Simulation summary

[DFT-PBEsol] Sr₂ScVO₆ [P4/mmm]: lattice parameter along the a axis = 3.962 Å, c-axis length = 7.820 Å, ρ_calc = 4.965 g/cm³, mean nearest-neighbor separation = 2.075 Å
[SevenNet-0 (machine-learned potential)] ordered Ta₀.₅Nb₀.₅C [P-3m1]: volume per atom = 11.7 Å^3/atom
[PBE+D4] ordered Cd₀.₁₂₅Zn₀.₈₇₅Te [R3m]: electron effective mass = 0.08 m_e
[DFT-PBEsol] PtCuAl2 [P2/m], +1.5% biaxial strain in the (001) plane: volume per atom = 14.2 Å^3/atom
[DFT-PBE] κ-Al₂O₃ (remark: doubtful): harmonic mean of the directional hole effective masses = 5.031 m_e
[DFT-r2SCAN] Be3ZnS3Se [R3m]: electron effective mass = 0.39 m_e
[SevenNet-l3i5 (machine-learned potential)] K₂TaNbO₆ [R3m]: volume per atom = 13.4 Å^3/atom
[DFT (LDA)] In2CS [P3m1]: K0 = 78 GPa
[DFT-PBE] Zr₃Si₃P₈ [P-6], under 15 GPa: mean density of states in a window of roughly ±0.4 eV centred on EF = 0.431 states/eV per atom
[DFT (LDA)] PbSnAs₂ [R3m]: volume per atom = 32.3 Å^3/atom
[DFT-PBE] beta-TaNO [P21/c], +1.5% uniaxial strain along [100]: calculated lowest direct bandgap = 2.288 eV [experimental value: unstrained TaNO (P21/c): smallest direct gap = 2.67 eV (powder, optical)]
[DFT-PBE] Nb3TiO8 [C2/m], -3% biaxial strain in the (001) plane (remark: doubtful): net magnetic moment μ = 0.02 Bohr magnetons per atom